Computed values

FeNiP in P21/m, pH: 0
functional: a Pourbaix diagram (r²SCAN, with tabulated energies of ions and oxides)
aqueous decomposition free energy ΔG_pbx at 0 V and pH 0: 1.06 eV/atom
atomic fraction lost to dissolution or gas evolution at pH 0 and 0 V (excluding O and H): 100 %
PBR based on oxygen-containing solid products (pH 0, 0 V): 0.0